Simulation summary

formula  symmetry  system  functional  remark  result  measured
Sn  P63/mmc  -  PBE  -  wavenumber of the lowest-lying optical phonon at the Brillouin zone centre (negative if imaginary) 25.58 cm^-1  -
Sn$_{3}$SiC$_{4}$  P$\bar{4}$3m  +0.5% biaxial strain in the (001) plane  RPBE  doubtful: the k-points may have missed a band edge, or a crossing of bands  average electron effective mass 0.43 m0  -
CdZn2S3  P3m1  -  Stillinger-Weber (force field)  -  Voigt–Reuss–Hill shear modulus 34.50 GPa; E$_{VRH}$ 90.75 GPa; single-crystal elastic constant C11 136.6 GPa; single-crystal elastic constant C12 56.35 GPa; single-crystal elastic constant C13 54.73 GPa; single-crystal elastic constant C33 132.0 GPa  -
D022 titanium trialuminide  I4/mmm  -  PBE  -  density of electronic states g(E) within roughly 0.2 eV on either side of the Fermi level 0.442 states/eV per atom; average Fermi velocity 4.606 10⁵ m/s  -
Sn$_{2}$RuTaO$_{6}$  Fm$\bar{3}$m  -  PBEsol  -  total magnetic moment per atom 0.09 μB/atom  -
Ni2AgCuAl2  Amm2  -  PBEsol  -  average volume per atom 14.9 Å3/atom  -
InGaNAs  R3m  -  r2SCAN  -  average volume per atom 18.9 Å3/atom  -
NaCl-type lanthanum monotelluride  -  -  r2SCAN  -  density of electronic states g(E) within roughly 0.2 eV on either side of the Fermi level 0.685 states/eV per atom; average Fermi velocity 6.584 10⁵ m/s; Voigt–Reuss–Hill shear modulus 23.34 GPa; E$_{VRH}$ 61.90 GPa; single-crystal elastic constant C11 146.4 GPa; single-crystal elastic constant C12 15.90 GPa  -
CaAl$_{2}$ZrO$_{6}$  R32  -  SevenNet-l3i5 (machine-learned potential)  without LO-TO splitting  highest optical phonon frequency at Γ 747 cm^-1  -
wurtzite zinc telluride  P6$_{3}$mc  -  r2SCAN  -  average volume per atom 28.6 Å3/atom  volume = 27.59 Å³/atom (diffraction)
zirconium silicon telluride  P4/nmm  -  PBE  doubtful: it relaxed to a cell whose proportions differ from the given one's by over 8%  bulk modulus K 42 GPa  bulk modulus = 40.9 GPa (single crystal, high-pressure single-crystal X-ray diffraction)
Co3Cu2  Immm  -  MEAM (force field)  -  bulk modulus K 169 GPa  -